Calculated properties

Calculations on CoAg7 intermetallic (space group Fm-3m) (on the lattice of CoPd7) with PET-OMat-S (machine-learned potential) yield a shear modulus (Hill average) of 47.23 GPa, a Young's modulus (Hill average) of 130.6 GPa, an elastic constant C11 of 215.8 GPa, an elastic constant C12 of 170.5 GPa, an elastic constant C44 of 76.90 GPa and a Poisson's ratio (Hill average) of 0.383.
Calculations on Ag3TeO3F3 (space group R3) with GGA-PBEsol yield a shear modulus (Hill average) of 7.61 GPa, a Young's modulus (Hill average) of 21.67 GPa, an elastic constant C11 of 99.83 GPa, an elastic constant C12 of 88.61 GPa, an elastic constant C13 of 39.78 GPa and an elastic constant C33 of 33.04 GPa.
Calculations on BaMgZn2 intermetallic (space group R3m) with PET-OMat-S (machine-learned potential) yield a shear modulus (Hill average) of 12.33 GPa, a Young's modulus (Hill average) of 31.80 GPa, an elastic constant C11 of 60.42 GPa, an elastic constant C12 of 15.22 GPa, an elastic constant C13 of 12.55 GPa and an elastic constant C33 of 34.28 GPa.
Calculations on Ca2PH (space group P4/nmm) with r²SCAN yield a shear modulus (Hill average) of 38.13 GPa, a Young's modulus (Hill average) of 92.99 GPa, an elastic constant C11 of 91.98 GPa, an elastic constant C12 of 41.91 GPa and an elastic constant C13 of 19.27 GPa.
With SevenNet-l3i5 (machine-learned potential), we obtain for Ca6SiGe5 (space group C2) a shear modulus (Hill average) of 24.93 GPa, a Young's modulus (Hill average) of 62.65 GPa, a Poisson's ratio (Hill average) of 0.257, a longitudinal speed of sound in a polycrystal of 4.653 km/s, a transverse speed of sound in a polycrystal of 2.662 km/s and an elastic Debye temperature of 301.8 K.
Calculations on Nb2Mo5 intermetallic (space group I4/mmm) with SevenNet-l3i5 (machine-learned potential) yield a shear modulus (Hill average) of 36.61 GPa, a Young's modulus (Hill average) of 104.1 GPa, an elastic constant C11 of 297.4 GPa, an elastic constant C12 of 185.0 GPa, an elastic constant C13 of 182.5 GPa and an elastic constant C33 of 284.6 GPa.
With MACE-MPA-0 (machine-learned potential), we obtain for Cu2ScInS4 (space group P2221) a shear modulus (Hill average) of 16.48 GPa, a Young's modulus (Hill average) of 45.53 GPa, a Poisson's ratio (Hill average) of 0.381, a longitudinal speed of sound in a polycrystal of 4.645 km/s, a transverse speed of sound in a polycrystal of 2.036 km/s and an elastic Debye temperature of 245.5 K.
With r²SCAN, we obtain for Ba2GeTe3 (space group P-3m1) (on the lattice of Ba2SnTe3) a shear modulus (Hill average) of 18.18 GPa, a Young's modulus (Hill average) of 44.78 GPa, an elastic constant C11 of 49.08 GPa, an elastic constant C12 of 12.32 GPa and an elastic constant C13 of 19.96 GPa.
As measured, NbN (hexagonal epsilon, P63/mmc) has a Young's modulus of 510 GPa (ceramic, 300 K, ultrasonic measurements). As measured, NbN (hexagonal epsilon-NbN, P63/mmc) has a shear modulus of 200.5 GPa (ceramic, 300 K, ultrasonic interferometry). With r²SCAN, we obtain for niobium(III) nitride (NbN) (space group I41md) a shear modulus (Hill average) of 245.2 GPa, a Young's modulus (Hill average) of 590.2 GPa, an elastic constant C11 of 726.6 GPa, an elastic constant C12 of 151.6 GPa and an elastic constant C13 of 146.5 GPa.
With MACE-MPA-0 (machine-learned potential), we obtain for the titanium molybdenum nitride TiMoN2 (space group P4/mmm) a shear modulus (Hill average) of 79.70 GPa, a Young's modulus (Hill average) of 218.4 GPa, an elastic constant C11 of 402.0 GPa, an elastic constant C12 of 305.8 GPa, an elastic constant C13 of 143.0 GPa and an elastic constant C33 of 534.5 GPa.
Calculations on the hafnium aluminum carbide Hf4AlC3 (space group P63/mmc) with PET-OMAD-S (machine-learned potential) yield a shear modulus (Hill average) of 111.1 GPa, a Young's modulus (Hill average) of 270.5 GPa, an elastic constant C11 of 320.2 GPa, an elastic constant C12 of 91.25 GPa, an elastic constant C13 of 88.14 GPa and an elastic constant C33 of 266.4 GPa.
Calculations on VZrInAl (space group P4mm) with PET-OMAD-S (machine-learned potential) yield a shear modulus (Hill average) of 54.50 GPa, a Young's modulus (Hill average) of 141.1 GPa, an elastic constant C11 of 189.0 GPa, an elastic constant C12 of 67.47 GPa, an elastic constant C13 of 90.00 GPa and an elastic constant C33 of 158.8 GPa.
With SevenNet-l3i5+D3(BJ) (machine-learned potential), we obtain for the magnesium cadmium beryllium sulfide MgCdBe2S4 (space group P3m1) a shear modulus (Hill average) of 14.63 GPa, a Young's modulus (Hill average) of 41.25 GPa, an elastic constant C11 of 102.4 GPa, an elastic constant C12 of 52.25 GPa, an elastic constant C13 of 54.78 GPa and an elastic constant C33 of 175.4 GPa.
With MACE-MPA-0 (machine-learned potential), we obtain for the cesium osmium sulfide Cs3OsS4 (space group I4/mmm) (remark: doubtful: it relaxed to a cell whose proportions differ from the given one's by over 8%) a shear modulus (Hill average) of 6.09 GPa, a Young's modulus (Hill average) of 16.56 GPa, an elastic constant C11 of 39.90 GPa, an elastic constant C12 of 21.68 GPa, an elastic constant C13 of 12.05 GPa and an elastic constant C33 of 20.97 GPa.
With r2SCAN+D3(BJ), we obtain for 1T-hafnium(IV) selenide a shear modulus (Hill average) of 24.99 GPa, a Young's modulus (Hill average) of 60.68 GPa, an energy relative to the Pnma structure of -262.6 meV/atom and a Poisson's ratio (Hill average) of 0.214.
Calculations on C4H20B4I2N2O6 (space group P-1) (at 3 GPa) with MACE-MPA-0+D3(BJ) (machine-learned potential) yield a shear modulus (Hill average) of 7.04 GPa, a Young's modulus (Hill average) of 19.39 GPa and a Poisson's ratio (Hill average) of 0.377.